crystal  space group  system  functional  remark  result  experiment
tetragonal Ca2MgNiO6  P4/mmm  -  BLYP  -  calculated band gap 0.00 eV  -
tetragonal Na2YBiSb  P4/nmm  -  PET-OMat-S (machine-learned potential)  without LO-TO splitting  highest zone-center phonon 298 cm-1  -
tetragonal RuNiAl4  I4/mmm  (001) biaxial strain, ε = -1.5%  DFT-PBEsol  -  volume 15.5 Å³/atom  -
hexagonal CsCaBr3 (cesium calcium bromide)  P63/mmc  -  PET-OMat-S (machine-learned potential)  -  volume 40.1 Å³/atom  -
CdHgTe2  R-3m  -  DFT-PBEsol  -  formation energy -0.14 eV/atom  -
HfP  P63/mmc  -  SCAN  -  density of states within about 0.2 eV of the Fermi level 0.445 states/eV per atom; mean Fermi velocity 5.501 10⁵ m/s  -
Pb2SSe  R-3m  -  DFT (LDA)  -  volume 25.8 Å³/atom  -
monoclinic HgSiO3  C2/m  -  DFT-PBE  -  shortest distance from Si to its first shell of neighbours 1.725 Å; longest distance from Si to its first shell of neighbours 1.882 Å  -
CrSeTe  P3m1  +2.25% shear strain between [0001] and [11-20]  DFT (r2SCAN)  -  density of states within about 0.2 eV of the Fermi level 0.422 states/eV per atom; mean Fermi velocity 5.559 10⁵ m/s; spin polarisation near the Fermi level 39.51 %; largest spin moment on one atom 2.737 μB  -
SbZn3  Pm-3m  -  r2SCAN+rVV10  -  density of states within about 0.2 eV of the Fermi level 0.306 states/eV per atom; mean Fermi velocity 12.71 10⁵ m/s  -
tetragonal RbPb2I5  I4/mcm  -  PBE+D3(BJ)  without LO-TO splitting  highest zone-center phonon 111 cm-1  -
tetragonal Bi2S2Te  I41md  -  DFT-PBE  -  hole mass (harmonic mean over directions) 1.725 m_e  -
rhombohedral BaPbF6 (barium hexafluoroplumbate)  R-3m  -  LDA (VWN)  -  calculated band gap 2.90 eV  -
trigonal ordered In0.5Ga0.5Sb  P3m1  -  PBEsol0  -  calculated band gap 0.00 eV  In0.5Ga0.5Sb (alloy, F-43m): band gap = 0.34 eV
trigonal ordered CaCl1.5Br0.5  P3m1  -  PBE+D3(BJ)  -  bulk modulus 17 GPa  -
rhombohedral antimony  R-3m  -  DFT-PBE  -  lattice constant a 4.379 Å; lattice constant c 11.48 Å; density 6.364 g/cm³; mean distance to the nearest neighbour 2.954 Å  a = 4.307, c = 11.273 Å (A7, 299 K), density = 6.69 g/cm³ (grey)
cubic CdSc2O4  Fd-3m  -  PW91  -  calculated smallest direct gap 2.822 eV  -
monoclinic CoAsP  P21  (001) biaxial strain, ε = -3.6%  DFT-PBE  -  calculated band gap 0.39 eV  -
WTiO4  Cmmm  -  SevenNet-0 (machine-learned potential)  doubtful: it relaxed to a cell whose proportions differ from the given one's by over 8%; without LO-TO splitting  highest zone-center phonon 670 cm-1  -
GeSn3O4  P4mm  -  rev-vdW-DF2  -  volume 17.0 Å³/atom  -
α-cristobalite silica  -  (100) biaxial strain, ε = +1%  HSE06@PBE  -  calculated smallest direct gap 7.377 eV  unstrained SiO2 (P42/mnm): optical gap = 8.75 eV (single crystal, 290 K, optical absorption threshold)
Nb2S3Se  -  sheet  DFT-PBE  -  density of states within about 0.2 eV of the Fermi level 0.831 states/eV per atom  -
tetragonal In2AlAs3  I-4m2  -  WC  -  calculated band gap 0.00 eV  -
Mn2AlAs3  P-6m2  at 6 GPa  DFT (r2SCAN)  doubtful: the run may have ended in a false, metastable or unconverged electronic or spin state  density of states within about 0.2 eV of the Fermi level 0.376 states/eV per atom; spin polarisation near the Fermi level 22.64 %; largest spin moment on one atom 3.292 μB  -
matlockite-type BaFBr  P4/nmm  -  PBEsol+D3(BJ)  -  volume 23.8 Å³/atom  volume = 25.20 Å³/atom (diffraction)
triclinic ordered Sn0.5Ge0.5Se0.5S1.5  P1  -  HSE06@PBE  -  calculated band gap 2.72 eV  -
cubic Ni3Pd  Fm-3m  under 5 GPa pressure  DFT-PBE  -  magnetic moment 0.52 μB/atom  Ni0.75Pd0.25 (alloy, Fm-3m) at ambient pressure: saturation moment per atom = 0.59 μB
triclinic ordered Mg0.75Zn0.25SiP2  P1  -  MACE-MPA-0+D3(BJ) (machine-learned potential)  -  volume 20.1 Å³/atom  -
triclinic Al2SnO5  P-1  (001) biaxial strain, ε = +0.8%  DFT-PBE  -  lattice constant a 5.877 Å; lattice constant b 7.627 Å; lattice constant c 8.436 Å; density 4.726 g/cm³; mean distance to the nearest neighbour 1.904 Å; shortest distance from O to its first shell of neighbours 1.866 Å  -
wurtzite zinc selenide  -  (0001) biaxial strain, ε = -0.75%  Stillinger-Weber (force field)  -  energy relative to the unstrained cell 0.877 meV/atom; mean in-plane stress, positive in tension -0.823 GPa  -
MgAlCH  P4/mmm  -  RPBE  -  density of states within about 0.2 eV of the Fermi level 0.112 states/eV per atom; shear modulus (Hill average) 79.28 GPa; Young's modulus (Hill average) 193.0 GPa; elastic constant C11 268.8 GPa; elastic constant C12 43.31 GPa; elastic constant C13 41.31 GPa  -
cubic CsAlO2 (cesium aluminate)  Fd-3m  (001) biaxial strain, ε = +2%  WC  -  calculated band gap 4.20 eV  -